DFT results

[MACE-MPA-0 (machine-learned potential)] MnNi5 in P-62m: atomic volume = 11.2 A^3/atom
[DFT (PBEsol)] Sr2FeTaO6 in P4/mmm, ε_biax = +3% in the (001) plane: atomic volume = 12.8 A^3/atom; vs experimental value: unstrained Sr2FeTaO6 (P21/c): volume = 12.57 Å³/atom (diffraction)
[LAK] HgTe in F-43m, -1% biaxial strain in the (110) plane: atomic volume = 37.5 A^3/atom; vs experimental value: unstrained HgTe (F-43m): volume = 34.01 Å³/atom (diffraction)
[r2SCAN meta-GGA] chromium monocarbide in Fm-3m, ε_biax = -2% in the (001) plane (remark: doubtful): atomic volume = 8.7 A^3/atom
[SevenNet-l3i5 (machine-learned potential)] Sb2S2Te in I4/mmm: atomic volume = 25.2 A^3/atom
[PET-MAD-S 1.6 (machine-learned potential)] Al5PAs4 in R-3m, under uniaxial strain of +3.6% in the [0001] direction: atomic volume = 18.2 A^3/atom
[HSE06+D3] C3H3N7O3 in P-1, ε_biax = +1.6% in the (100) plane: atomic volume = 11.3 A^3/atom; vs experimental value: unstrained C3H3N7O3 (P-1): volume = 10.86 Å³/atom (150 K, diffraction)
[PET-OMat-S (machine-learned potential)] InGa2Al3N6 in P3m1: atomic volume = 11.9 A^3/atom
[MACE-MPA-0 (machine-learned potential)] AgCu4NiSn2 in Pmm2, under uniaxial strain of -1% in the [010] direction: atomic volume = 14.9 A^3/atom
[PET-OMat-S (machine-learned potential)] ScAg2O4 in I41/a: atomic volume = 11.9 A^3/atom
[TM] Rh3IrAl4 in P4/mmm, at p = 2.5 GPa: atomic volume = 13.1 A^3/atom
[rVV10] germanium(IV) bromide in C2/c, at p = 8 GPa: atomic volume = 24.8 A^3/atom; vs experimental value: GeBr4 (P21/c) at ambient pressure: volume = 34.68 Å³/atom (93 K, diffraction)